Formula, Space group, Case, Theory, Remark, Result, experiment
ordered In1.5Al1.5N2As, "P3m1, trigonal", (0001) in-plane biaxial strain of -0.75%, MACE-MPA-0 (machine-learned potential), -, "energy relative to the unstrained cell 0.978 meV/atom; mean in-plane stress, positive in tension -1.236 GPa", -
TiGeO4, "Cmmm, orthorhombic", (010) in-plane biaxial strain of +0.5%, GW (G0W0 from PBE), -, calculated smallest direct gap 2.832 eV, -
Cu2InAlO5, "P6_3/mmc, hexagonal", -, DFT (r2SCAN), -, calculated band gap 0.0 eV, -
AlTaS4, "Cmmm, orthorhombic", uniaxially strained by -2% along [100], MACE-MPA-0 (machine-learned potential), -, volume 20 Å³ per atom, -
Cs3ClBr2, "P-6m2, hexagonal", -, DFT-PBE, without LO-TO splitting, top optical phonon 120 cm⁻¹, -
CuAu-ordered In0.5Ga0.5P, -, -, DFT-PBE, -, volume 24 Å³ per atom, -
CsH2PO4, "P2_1/m, monoclinic", (001) in-plane biaxial strain of -0.75%, HSE06@PBE, -, calculated band gap 6.9 eV, -
Cu2InGaO4, P-6m2, "+1.5% uniaxial strain along [0001], other dimensions held", DFT-PBE, without LO-TO splitting, top optical phonon 661 cm⁻¹, -
RuTaO4, "Cmmm, orthorhombic", -, MACE-MPA-0 (machine-learned potential), -, lowest optical phonon at the zone centre (negative if imaginary) -72.39 cm⁻¹, -
ordered AlP0.25As0.75, "R3m, rhombohedral", -, DFT (r2SCAN), -, mean electron mass 0.33 electron masses, -
ordered Mg0.75Cd0.25, "Pm-3m, cubic", uniaxially strained by +2.4% along [001], PBEsol+SOC, -, calculated band gap 0.0 eV, -
YSc2InN4, "Pmm2, orthorhombic", "under biaxial strain of +2% in the (001) plane, other dimensions fixed", rSCAN, -, mean electron mass 0.32 electron masses, -
cristobalite-type BPO4, I-4, -, DFT-PBEsol, -, volume 11 Å³ per atom, volume 10.38 Å³/atom (diffraction)
ordered W0.75Mo0.25S2, "P-6m2, hexagonal", uniaxially strained by -1.2% along [0001], PET-OMAD-S+D3(BJ) (machine-learned potential), -, volume 16 Å³ per atom, -
GeSi3O8, C2/m, -0.8% biaxial strain in the (001) plane, DFT-PBEsol, -, longest distance from O to its first shell of neighbours 1.901 Å; strain normal to the (001) plane 0.827 %, -
ordered NiGe0.5Si0.5, "P2_1/m, monoclinic", (100) in-plane biaxial strain of +0.8%, DFT (r2SCAN), -, density of states within about 0.2 eV of the Fermi level 0.278 states/eV per atom, -